Calculated properties

* tetragonal MgZnO₂ [P4/mmm], (1,1) superlattice: PBEsol average volume per atom 10 Å³/atom
* rhombohedral Cs₂SnS₂O₈ [R-3m]: LDA average volume per atom 15 Å³/atom
* CsBr2 [C2/m]: HSE06 average volume per atom 48 Å³/atom
* MgRh2In [Fm-3m]: HSE12 average volume per atom 15 Å³/atom
* BaSrBi2S5 [Cm]: PBEsol average volume per atom 29 Å³/atom
* rhombohedral silicon phosphide [R-3m]: HSE06+D3(BJ) average volume per atom 19 Å³/atom; vs experiment: SiP (Cmc21): volume = 20.64 Å³/atom (293 K, diffraction)
* monoclinic InAlPSb [P2₁/m]: PBEsol average volume per atom 22 Å³/atom
* Ti3Ga [Pmmn]: HSE06 average volume per atom 16 Å³/atom; vs experiment: Ti3Ga (P63/mmc): volume = 16.54 Å³/atom (diffraction)
* orthorhombic AlBN₂ [Pmc2₁], at 6 gigapascals: PET-OMat-S (machine-learned potential) average volume per atom 8 Å³/atom
* orthorhombic Cs₂SnBr₃ClI₂ [Fmm2]: r2SCAN+D3(BJ)-ATM+SOC average volume per atom 38 Å³/atom
* hexagonal NiSn [P6₃/mmc]: PBEsol average volume per atom 17 Å³/atom; vs experiment: volume = 18.18 Å³/atom (diffraction)
* orthorhombic PdAu [Pmma]: EAM (force field) average volume per atom 16 Å³/atom
* rhombohedral BeMg₄S₄Te [R3m]: PET-OMAD-S (machine-learned potential) average volume per atom 23 Å³/atom
* cubic RhAsS [P2₁3]: r2SCAN average volume per atom 16 Å³/atom
* tetragonal ZrZn₂Ga [I4/mmm]: r2SCAN+SOC average volume per atom 17 Å³/atom
* trigonal KNaTeBr₆ [P312]: PET-OMat-S (machine-learned potential) average volume per atom 39 Å³/atom